Simulation summary

- B3 AlP, +0.8% axial strain in the [110] direction: GGA-PBEsol static dielectric constant κ 11; vs experiment: unstrained AlP (F-43m): static permittivity = 9.8 (compilation)
- trigonal GeSi$_5$C$_6$ (P3m1): r²SCAN mass density 3.727 g/cm^3, average nearest-neighbour interatomic distance 1.892 Å, cell parameter a 3.103 Å, unit cell dimension c 15.23 Å, mean distance between the germanium site and the 4 closest atoms 1.941 Å